DFT results

Pt2Si (I4/mmm, no. 139) by optB88-vdW -> mean density of states in a window of roughly ±0.4 eV centred on E_F 0.284 states/eV per atom
A15 V3Ni, Mn_Ni, 1/8 substitution by r²SCAN+rVV10 -> mean density of states in a window of roughly ±0.4 eV centred on E_F 1.142 states/eV per atom
La5Ge2Sb (Fmmm, no. 69) by LDA -> mean density of states in a window of roughly ±0.4 eV centred on E_F 1.144 states/eV per atom
TiAu4 (I4/m, no. 87), Hf_Au, dopant: Hf, 6.25% by r²SCAN+SOC -> mean density of states in a window of roughly ±0.4 eV centred on E_F 0.653 states/eV per atom
ZrCo2BSi (I4mm), Ga substituting for B, 1 in 5 by GAM -> mean density of states in a window of roughly ±0.4 eV centred on E_F 0.608 states/eV per atom
PtCo2Ni2Al5 (Cm, no. 8) by r2SCAN -> mean density of states in a window of roughly ±0.4 eV centred on E_F 0.281 states/eV per atom, DOS spin polarization near E_F -3.11 %, maximum site-projected spin moment 1.310 Bohr magnetons
HfFeP (Pnma) by r2SCAN -> mean density of states in a window of roughly ±0.4 eV centred on E_F 0.618 states/eV per atom
CsCl-type CoSi, Ti_Co, dopant: Ti, 6.25% by r²SCAN+rVV10 (remark: doubtful) -> mean density of states in a window of roughly ±0.4 eV centred on E_F 0.316 states/eV per atom, DOS spin polarization near E_F -8.43 %, total spin magnetic moment of the cell 11.08 Bohr magnetons, maximum site-projected spin moment 0.949 Bohr magnetons
K2OsBr6 (I4/m, no. 87) by r²SCAN+D3(BJ) -> mean density of states in a window of roughly ±0.4 eV centred on E_F 0.341 states/eV per atom, DOS spin polarization near E_F -98.92 %, maximum site-projected spin moment 1.370 Bohr magnetons
LaAgGa2Al (I-4m2, no. 119) by r2SCAN -> mean density of states in a window of roughly ±0.4 eV centred on E_F 0.260 states/eV per atom
Ba3RuPd4Au4 (P2, no. 3) by HSE06 -> mean density of states in a window of roughly ±0.4 eV centred on E_F 0.373 states/eV per atom
HfRh3Ge2 (P63/mmc, no. 194), Rh_i^{0}, periodic cell with 36 atoms by r2SCAN -> mean density of states in a window of roughly ±0.4 eV centred on E_F 0.359 states/eV per atom
Hf2TaS5Te (P3m1, no. 156) by r2SCAN -> mean density of states in a window of roughly ±0.4 eV centred on E_F 0.323 states/eV per atom
NbW3S5Te3 (P3m1, no. 156), V_Te^{0} (site 3 of 3), periodic cell with 36 atoms by optB86b-vdW -> mean density of states in a window of roughly ±0.4 eV centred on E_F 0.197 states/eV per atom
Ru2NiCuAl4 (Pmmm, no. 47) by r2SCAN -> mean density of states in a window of roughly ±0.4 eV centred on E_F 0.272 states/eV per atom
ZrTi2Fe2Cu (I4mm) by MS2 -> mean density of states in a window of roughly ±0.4 eV centred on E_F 0.620 states/eV per atom
Ta4C2SbAs (P-6m2, no. 187), Ge_As, 1/4 substitution by PBEsol -> mean density of states in a window of roughly ±0.4 eV centred on E_F 0.374 states/eV per atom
ScFeO3 (Pnma, no. 62) by GAM -> mean density of states in a window of roughly ±0.4 eV centred on E_F 0.311 states/eV per atom, DOS spin polarization near E_F -59.11 %, maximum site-projected spin moment 4.022 Bohr magnetons; vs observed: ScFeO3 (R3c): ordered moment = 3.71 μB (for Fe, roughly, at 5 K)
Cu3In (I4/mmm), Pd substituting for Cu (site 2 of 2), 1 in 24 by PBEsol -> mean density of states in a window of roughly ±0.4 eV centred on E_F 0.281 states/eV per atom
Na2NiH4 (I4/mmm, no. 139) by HSE12 -> mean density of states in a window of roughly ±0.4 eV centred on E_F 0.122 states/eV per atom
WSn3S5Se3 (Cm, no. 8), W_Se^{0} (site 2 of 3), periodic cell with 24 atoms by r2SCAN -> mean density of states in a window of roughly ±0.4 eV centred on E_F 0.457 states/eV per atom
Nb2Mn3Ge (R-3m, no. 166), Ta_Nb, dopant: Ta, 12.5% by r2SCAN -> mean density of states in a window of roughly ±0.4 eV centred on E_F 0.788 states/eV per atom, DOS spin polarization near E_F 5.32 %, total spin magnetic moment of the cell 18.21 Bohr magnetons, maximum site-projected spin moment 2.142 Bohr magnetons
Sc2Ti2N3 (P-1, no. 2), P_N (next to 3 Sc and 3 Ti), 1/15 substitution by PBEsol -> mean density of states in a window of roughly ±0.4 eV centred on E_F 0.411 states/eV per atom
V4CrRh (P2/m) by OFR2 -> mean density of states in a window of roughly ±0.4 eV centred on E_F 0.735 states/eV per atom
SrCaGaSi (Amm2, no. 38), W_Ca, 1/7 substitution by PBEsol (remark: doubtful: it relaxed to a cell whose proportions differ from the given one's by over 8%) -> mean density of states in a window of roughly ±0.4 eV centred on E_F 0.555 states/eV per atom
Mg3La4Ag (P4/mmm, no. 123), V_Ag^{0}, periodic cell with 32 atoms by r2SCAN -> mean density of states in a window of roughly ±0.4 eV centred on E_F 1.039 states/eV per atom
Mg2Ti4CN (P-3m1, no. 164), P_C, 1/4 substitution by r²SCAN+rVV10 -> mean density of states in a window of roughly ±0.4 eV centred on E_F 0.622 states/eV per atom
TaW2S5Se (Cm, no. 8), P_S (site 3 of 3), dopant: P, 20% by BEEF-vdW -> mean density of states in a window of roughly ±0.4 eV centred on E_F 0.565 states/eV per atom
ordered Hf0.25Zr0.75TiN (Pm, no. 6), V_N^{0} (next to 5 Ti and 1 Zr), periodic cell with 24 atoms by r²SCAN+rVV10 -> mean density of states in a window of roughly ±0.4 eV centred on E_F 0.561 states/eV per atom
LaAu4ZnAl2 (R-3m, no. 166) by r²SCAN+SOC -> mean density of states in a window of roughly ±0.4 eV centred on E_F 0.383 states/eV per atom
Ti2Rh (I4/mmm, no. 139) by PBEsol -> mean density of states in a window of roughly ±0.4 eV centred on E_F 0.631 states/eV per atom
BaSc2Pt2 (I4/mmm, no. 139) by optB86b-vdW -> mean density of states in a window of roughly ±0.4 eV centred on E_F 0.836 states/eV per atom